Simulation summary

## YbH4P2 in I41/amd
HSE results
remark: 4f levels left out
calculated minimum direct band gap: 2.936 eV
hole conductivity effective mass (directional harmonic mean): 0.657 m0

## trigonal As4Ba3Cu2Mg2 in P-3m1, +2% uniaxial deformation along [11-20]
LAK results
calculated minimum direct band gap: 1.123 eV

## monoclinic C2H6Br2SSe in P21/c, at 1 GPa
DD-r2SCANH results
calculated minimum direct band gap: 4.121 eV

## Cs2SiF6 in Fm-3m
evGW@r2SCAN results
calculated minimum direct band gap: 12.36 eV

## YbPt in Pm-3m, -1.2% biaxial strain in the (111) plane
HSE results
remark: doubtful
calculated minimum direct band gap: 0.561 eV

## trigonal Al2MgO6Ti in P-3m1
HSEsol results
calculated minimum direct band gap: 1.209 eV

## orthorhombic Be2Cd3Se5 in Imm2
r²SCAN results
calculated minimum direct band gap: 1.733 eV

## cubic Co3IrP4Ti4 in P-43m, lattice fixed to that of Ti4Co3IrAs4
GW (G0W0 from HSE06) results
calculated minimum direct band gap: 1.912 eV
median ħω of optical transitions: 4.293 eV

## orthorhombic Cu2SnTe3 in Imm2, at 3 GPa
HSE results
remark: doubtful
calculated minimum direct band gap: 0.413 eV

## triclinic C6H2Ga2Cl2O4 in P-1
BEEF-vdW results
calculated minimum direct band gap: 1.516 eV

## KLiNb2S6 in R3
GGA-PBEsol results
calculated minimum direct band gap: 1.247 eV

## Se2S in P1, -3.6% biaxial strain in the (001) plane, other dimensions held
N12-SX results
calculated minimum direct band gap: 2.369 eV
hole conductivity effective mass (directional harmonic mean): 1.194 m0

## orpiment (arsenic trisulfide) in P21/c, -1.2% uniaxial deformation along [001]
r2SCAN+D3(BJ) results
calculated minimum direct band gap: 2.391 eV
experimental value: unstrained As2S3 (phase not stated): smallest direct gap = 2.9 eV (single crystal, optical absorption and reflectivity)

## monoclinic GeSSnTe in Pm, -3% uniaxial deformation along [010]
GGA-PBEsol results
calculated minimum direct band gap: 0.764 eV

## orthorhombic AgClH2O in Pmma, (001)-plane biaxial strain: -1%
DD-r2SCANH results
calculated minimum direct band gap: 4.318 eV
median ħω of optical transitions: 11.94 eV

## vacancy-ordered double perovskite cesium hexachloroplatinate in Fm-3m, +1.6% uniaxial deformation along [110]
vdW-DF3-opt1 results
calculated minimum direct band gap: 1.728 eV
experimental value: unstrained Cs2PtCl6 (Fm-3m): optical gap = 2.16 eV (powder)

## rhombohedral As2CuK5 in R-3m
LDA results
calculated minimum direct band gap: 0.678 eV

## rhombohedral Al3AsIn2Sb4 in R3m
HISS results
calculated minimum direct band gap: 0.887 eV

## RbNbS3 in Amm2
rev-vdW-DF2 results
remark: doubtful: the gap is so narrow that the bands may be crossed or inverted
calculated minimum direct band gap: 1.071 eV

## triclinic C12H12Cl4N2Ni in P-1
HSE06+D3(BJ) results
calculated minimum direct band gap: 2.336 eV

## α-tin monoxide, -2.4% uniaxial deformation along [110]
rVV10 results
calculated minimum direct band gap: 2.036 eV
experimental value: unstrained SnO (P4/nmm): smallest direct gap = 2.27 eV

## orthorhombic AuS2Sb in Pnma, at 3 GPa
evGW@r2SCAN results
calculated minimum direct band gap: 1.365 eV
median ħω of optical transitions: 3.712 eV

## rhombohedral BaCl3Rb in R-3, lattice fixed to that of RbPbCl3
evGW0@r2SCAN results
calculated minimum direct band gap: 8.274 eV

## RbAlAsH in P63mc, on the lattice of RbAlPH
HSEsol results
calculated minimum direct band gap: 3.149 eV
hole conductivity effective mass (directional harmonic mean): 0.347 m0